Simulation summary

r²SCAN predicts that LuAgSSe (R-3m, rhombohedral) (under biaxial strain of +3% in the (11-20) plane) (remark: without LO-TO splitting) has a highest-frequency Γ mode without LO–TO splitting of 306 1/cm.
GGA-PBEsol predicts that AgIn2AlF6 (Fm-3m) (remark: without LO-TO splitting) has a highest-frequency Γ mode without LO–TO splitting of 557 1/cm.
LDA predicts that Cs2TlCl3 (Immm) (+1.5% biaxial strain in the (001) plane) (remark: without LO-TO splitting) has a highest-frequency Γ mode without LO–TO splitting of 146 1/cm.
HISS gives Ca2Co2BSi (Immm, orthorhombic) (remark: without LO-TO splitting) a highest-frequency Γ mode without LO–TO splitting of 819 1/cm.
MACE-MPA-0 (machine-learned potential) gives Ti6GaN (R-3) (remark: without LO-TO splitting) a highest-frequency Γ mode without LO–TO splitting of 505 1/cm.
GGA-PBEsol gives Ge5Si3 (Cm, monoclinic) (under biaxial strain of -2% in the (010) plane) (remark: without LO-TO splitting) a highest-frequency Γ mode without LO–TO splitting of 419 1/cm.
r²SCAN predicts that PbSb2SnO6 (R3, rhombohedral) (remark: without LO-TO splitting) has a highest-frequency Γ mode without LO–TO splitting of 697 1/cm.
r2SCAN+rVV10 gives Sn3GeSe4 (Pm, monoclinic) (uniaxially strained by -2.25% along [010]) (remark: without LO-TO splitting) a highest-frequency Γ mode without LO–TO splitting of 213 1/cm.
r2SCAN+D3(BJ) gives V2Pt2S6TeSe (Cm) (remark: without LO-TO splitting) a highest-frequency Γ mode without LO–TO splitting of 444 1/cm.
GGA-PBEsol predicts that monoclinic gallia (remark: without LO-TO splitting) has a highest-frequency Γ mode without LO–TO splitting of 733 1/cm. As measured, it has a highest zone-centre phonon of 767 cm⁻¹ (at room temperature, by Raman scattering, on a single crystal).
GGA-PBEsol gives wolframite-type nickel(II) tungstate (under biaxial strain of -1% in the (001) plane) (remark: not the ground state; without LO-TO splitting) a highest-frequency Γ mode without LO–TO splitting of 836 1/cm. Experiment gives unstrained NiWO4 (monoclinic wolframite, P2/c) a highest zone-centre phonon of 892 cm⁻¹ (single crystal, 300 K, polarized Raman scattering).
vdW-DF predicts that TiAuZnSn (Pmmm, orthorhombic) (remark: without LO-TO splitting) has a highest-frequency Γ mode without LO–TO splitting of 231 1/cm.